[r²SCAN] BaCo2Sb2 (I4/mmm): N(E) within ~0.2 eV of E_F = 0.559 states/eV per atom, spin polarization near E_F = -1.49 %, G_H = 32.35 GPa, aggregate Young's modulus Y (VRH) = 80.92 GPa, stiffness matrix element C11 = 139.2 GPa, stiffness matrix element C12 = 24.57 GPa
[r²SCAN] Al2In3N2As3 (R3m, no. 160), in the unit cell of In3Al2N2P3: N(E) within ~0.2 eV of E_F = 0.062 states/eV per atom
[DFT-LDA] Y2SbO2 (I4/mmm, no. 139): N(E) within ~0.2 eV of E_F = 0.129 states/eV per atom
[WC] ZnPdAgMg (F-43m, no. 216): N(E) within ~0.2 eV of E_F = 0.323 states/eV per atom, average Fermi velocity = 11.03 10⁵ m/s
[GGA-PBEsol] Au3Fe (Pmmn, no. 59), in the unit cell of TaAu3: N(E) within ~0.2 eV of E_F = 0.772 states/eV per atom, spin polarization near E_F = -63.20 %, maximum spin magnetic moment on a single atom = 3.233 Bohr magnetons [measured: unstrained Au3Fe (alloy, Fm-3m): ordered moment 3 μB (for Fe, SQUID magnetometry)]
[MS0] V3HfN4 (Pmm2, no. 25), in the unit cell of HfNb3N4: N(E) within ~0.2 eV of E_F = 0.366 states/eV per atom, spin polarization near E_F = 44.22 %, maximum spin magnetic moment on a single atom = 1.867 Bohr magnetons
[r2SCAN+SOC] Cd2PtAg (P4/mmm), on the lattice of Mg2PtAg: N(E) within ~0.2 eV of E_F = 0.344 states/eV per atom
[vdW-DF3-opt1] Al2InTi3 (P4/mmm, no. 123): N(E) within ~0.2 eV of E_F = 0.866 states/eV per atom
[r²SCAN] Bi2YLa (R-3m, no. 166): N(E) within ~0.2 eV of E_F = 0.105 states/eV per atom
[vdW-DF-cx] PtRu (P4/mmm, no. 123): N(E) within ~0.2 eV of E_F = 1.377 states/eV per atom, average Fermi velocity = 4.736 10⁵ m/s
[MS-B86bl] SnSrAs (Cmcm, no. 63) (remark: doubtful): N(E) within ~0.2 eV of E_F = 0.356 states/eV per atom
[GGA-PBEsol] ordered Sn0.25Si0.25Ge0.5 (P3m1, no. 156): N(E) within ~0.2 eV of E_F = 0.106 states/eV per atom
[OFR2] TaHf2N (Cmmm, no. 65): N(E) within ~0.2 eV of E_F = 0.419 states/eV per atom
[vdW-DF-C09] Cu2Ir (P-3m1, no. 164): N(E) within ~0.2 eV of E_F = 0.687 states/eV per atom, average Fermi velocity = 4.342 10⁵ m/s, intraband plasma frequency ω_p (isotropic average) = 6.764 eV, in-plane Drude plasma frequency = 7.095 eV, ω_p ∥ c = 6.050 eV, orientationally averaged ρλ figure of merit = 7.872 10⁻¹⁶ Ω m²
[r2SCAN+SOC] CrB-type YGe, -1.2% axial strain in the [100] direction: N(E) within ~0.2 eV of E_F = 0.471 states/eV per atom, average Fermi velocity = 4.837 10⁵ m/s, E_strain = 1.127 meV/atom, uniaxial stress (+ tensile, − compressive) = -1.505 GPa
[HSE] NbGaN2 (P3m1): N(E) within ~0.2 eV of E_F = 0.324 states/eV per atom, average Fermi velocity = 4.517 10⁵ m/s, stiffness matrix element C11 = 257.5 GPa, stiffness matrix element C12 = 192.5 GPa, stiffness matrix element C13 = 130.9 GPa, stiffness matrix element C33 = 403.7 GPa